Measurements on GaN (P63mc) find a volume of 11.52 Å³/atom (diffraction). We ran LDA on wurtzite GaN (P63mc) and found that its volume per atom is 11.1 Å³/atom.
When Na3YF6 (Fm-3m) is calculated with SevenNet-0 (machine-learned potential), the volume per atom is 16.8 Å³/atom.
Experiment gives unstrained PbSe (Fm-3m) a volume of 28.45 Å³/atom (120 K, diffraction). When rock-salt PbSe (Fm-3m) (+1.6% uniaxial strain along [110]) is calculated with GGA-PBEsol, the volume per atom is 28.6 Å³/atom.
In the lab, unstrained Ni2CuSn (Fm-3m) shows a volume of 13.05 Å³/atom (diffraction). When Ni2CuSn (Fm-3m) (+2.4% uniaxial strain parallel to [111]) is calculated with GGA-PBE, the volume per atom is 13.6 Å³/atom.
We ran PBE+U on Lu2GdNi6Al9 (P6/mmm) and found that its volume per atom is 15.7 Å³/atom.
We ran GGA-PBEsol on ScTaInC (P-6m2) and found that its volume per atom is 16.3 Å³/atom.
When TiPS3 (C2/m) is calculated with LDA, the volume per atom is 17.8 Å³/atom.
We ran RPBE on Ti2Nb2VN5 (I4mm) and found that its volume per atom is 10.2 Å³/atom.
When W3ReSe8 (P-6m2) (+0.8% uniaxial strain parallel to [11-20]) is calculated with PBE+D3(BJ), the volume per atom is 19.8 Å³/atom.
We ran GFN1-xTB (tight binding) on Ga3PAs2 (Imm2) and found that its volume per atom is 23.4 Å³/atom.
When In2Ga2AlAs5 (Imm2) (+1.2% biaxial strain in the (001) plane) is calculated with GGA-PBEsol, the volume per atom is 25.1 Å³/atom.
As measured, NbO2 (I41/a) has a volume of 11.71 Å³/atom (diffraction). When NbO2 (I41/amd) is calculated with GGA-PBEsol, the volume per atom is 11.6 Å³/atom.
When HfPtS4 (P2/m) ((100) plane strained biaxially by +1.6%) is calculated with PBE+D3(BJ), the volume per atom is 20.1 Å³/atom.
When Zn2CdSe3 (Cmc21) is calculated with GGA-PBE, the volume per atom is 25.5 Å³/atom.
When Mn6Cd2CN (P4/mmm) is calculated with SevenNet-0 (machine-learned potential), the volume per atom is 12.9 Å³/atom.
As measured, unstrained NaI (Fm-3m) has a volume of 33.90 Å³/atom (diffraction). We ran GGA-PBE on rock-salt NaI ((111) plane strained biaxially by -1%) and found that its volume per atom is 34.9 Å³/atom.